Measurements on unstrained CrF2 (P21/c) find a volume of 12.96 Å³/atom (diffraction). chromium(II) fluoride (CrF2) (space group P21/c) (ε_biax = +2.4% in the (100) plane) was studied in CHGNet 0.3.0+D3(BJ) (machine-learned potential), where its cell volume per atom equals 13.1 Å3/atom.